DFT results

formula, symmetry, system, method, remark, result, experiment
rock-salt yttrium(III) nitride, Fm-3m, +1.6% biaxial strain in the (110) plane, DFT (LDA), -, volume per atom 14 Å³/atom, unstrained YN (Fm-3m): volume = 14.50 Å³/atom (diffraction)
Al7Sb5As2, R3m, +2% biaxial strain in the (0001) plane, TASK, -, harmonic average of the effective mass of holes over crystal directions 0.295 m0, -
In2CoSn, F-43m, -, hybrid DFT (HSE06), -, density of states within about 0.2 eV of the Fermi energy 0.681 states/eV per atom; Fermi-surface average of vF 6.456 10⁵ m/s, -
CdPbSn2Te4, Cmmm, -, DFT (LDA), doubtful: it includes the strain energy of another functional's geometry, formation energy -0.3 eV/atom, -
CsK2Cu3C6, C2/m, -, DFT (PBEsol), -, formation energy 0.4 eV/atom, -
CdBe2S3, Cc, -, PET-MAD-S 1.6 (machine-learned potential), -, formation energy -1.1 eV/atom, -
AlCo3, Pm-3m, +3% biaxial strain in the (001) plane, DFT (PBEsol), -, magnetization M 0.9 μB/atom, -
Ba2Sr4N3H3, C2/m, +1% biaxial strain in the (010) plane, PET-MAD-S 1.6 (machine-learned potential), -, volume per atom 21 Å³/atom, -
Al5PtNi2Co2, P2/m, -, r²SCAN+rVV10, -, density of states within about 0.2 eV of the Fermi energy 0.523 states/eV per atom, -
K2PbCl4 (potassium tetrachloroplumbate(II)), C2/m, -1.6% biaxial strain in the (001) plane, hybrid DFT (HSE06), -, calculated minimum direct band gap 4.606 eV; total energy per atom referenced to zero strain 1.682 meV/atom; direction-averaged in-plane stress σip (positive for tension) -0.447 GPa, -
Pd6TeSe7, Cm, -, rVV10, -, volume per atom 21 Å³/atom, -
Al6As5Sb, P3m1, -, DFT (LDA), -, volume per atom 23 Å³/atom, -
Bi2Ba2O5, P2_1/c, +0.75% uniaxial strain along [010], SevenNet-0+D3(BJ) (machine-learned potential), -, "total energy per atom referenced to zero strain 0.196 meV/atom; σ (uniaxial, tension positive) 0.476 GPa", -
K2I3BrF2, I4mm, -, DFT (PBEsol), -, formation energy -1.4 eV/atom, -
Pt2SnS2Se4, P3m1, "+1.5% uniaxial strain along [0001], other dimensions held", rev-vdW-DF2, -, "density of states within about 0.2 eV of the Fermi energy 0.131 states/eV per atom; total energy per atom referenced to zero strain 0.243 meV/atom; σ (uniaxial, tension positive) 0.419 GPa", -
KCsH2Cl4, I422, -, DFT (PBEsol), -, low-frequency dielectric constant 11, -